clinoenstatite-type magnesium metagermanate by HSE06 -> lattice constant a 9.624 Å, lattice constant b 8.958 Å, lattice constant c 5.167 Å; vs experiment: a = 9.59, b = 8.923, c = 5.155 Å (high clinopyroxene, 40 K, X-ray powder diffraction, on the paper's own axes)